DFT results

HSE06@PBE run on wurtzite InP (P63mc) finished: calculated bandgap energy = 1.31 eV [measured: InP (P63mc): band gap 1.42 eV (nanostructure, 300 K, photoluminescence)]
DFT-PBEsol run on In2GaAlO6 (R3, rhombohedral), -4.5% biaxial strain in the (0001) plane, other dimensions held finished: average nearest-neighbor distance = 1.898 Å, shortest Al nearest-neighbour distance = 1.833 Å, first-shell Al bond distance (max.) = 1.915 Å
MACE-MPA-0+D3(BJ) (machine-learned potential) run on HfTiO4 (Pc), +1% uniaxial strain along [100], other dimensions held finished: strain energy per atom = 1.229 meV per atom, uniaxial stress (+ tensile, − compressive) = 3.595 GPa
DFT-PBE run on Ca2SnTiO6 (Amm2, orthorhombic) (remark: doubtful) finished: directionally averaged hole effective mass (harmonic mean) = 1.510 m_e
DFT-r2SCAN run on HfNbO4 (R-3m, rhombohedral), +2.4% uniaxial strain along [0001] finished: V/N = 10.5 Å3/atom
DFT-PBE run on Co3Mn (Pm-3m, cubic), +1% biaxial strain in the (001) plane (remark: doubtful) finished: DOS near E_F (about ±0.2 eV) = 2.085 states/eV per atom, Fermi velocity averaged over the Fermi surface = 2.035 10⁵ m/s, strain energy per atom = 2.690 meV per atom, mean in-plane stress (negative in compression) = 4.003 GPa
DFT-PBEsol run on CrNbO4 (I-4m2, tetragonal), +0.5% biaxial strain in the (110) plane finished: V/N = 11.9 Å3/atom
WC run on Cr2HfAlN4 (P2/m, monoclinic) (remark: doubtful: it includes the strain energy of another functional's geometry) finished: ΔE_f = -1.02 eV per atom
DFT-PBEsol run on Cr5P4I4 (P3m1), +3% biaxial strain in the (0001) plane, other dimensions held finished: average nearest-neighbor distance = 2.476 Å, shortest Cr nearest-neighbour distance = 2.330 Å, first-shell Cr bond distance (max.) = 2.766 Å
optB86b-vdW run on CoPtPdNi (Pmmm, orthorhombic) finished: ΔE_f = -0.01 eV per atom
DFT-PBE run on Ti3VO8 (Cm) (remark: doubtful) finished: directionally averaged hole effective mass (harmonic mean) = 4.626 m_e
DFT-PBE run on InBP2 (R3m, rhombohedral), -3% biaxial strain in the (10-10) plane finished: lattice parameter a = 3.740 Å, unit cell dimension c = 36.60 Å, volumetric mass density = 4.346 g/cm³, average nearest-neighbor distance = 2.138 Å, shortest In nearest-neighbour distance = 2.421 Å, first-shell In bond distance (max.) = 2.486 Å
DFT-r2SCAN run on Zn3Sb2 (Pn-3m, cubic) finished: V/N = 24.8 Å3/atom
MACE-MPA-0 (machine-learned potential) run on TlGaPAs (Pmm2, orthorhombic), +1.5% biaxial strain in the (001) plane finished: V/N = 25.9 Å3/atom
GW (G₀W₀@PBEsol) run on Zn2SeTe (P3m1, trigonal) finished: calculated minimum direct band gap = 1.288 eV [measured: ZnSe0.5Te0.5 (alloy, F-43m): band gap 2.3 eV]
DFT-PBE run on Ti4VCN4 (R3m), -0.5% uniaxial strain along [0001] finished: lattice parameter a = 3.000 Å, unit cell dimension c = 36.48 Å, volumetric mass density = 5.440 g/cm³, average nearest-neighbor distance = 2.103 Å, shortest C nearest-neighbour distance = 2.071 Å, first-shell C bond distance (max.) = 2.118 Å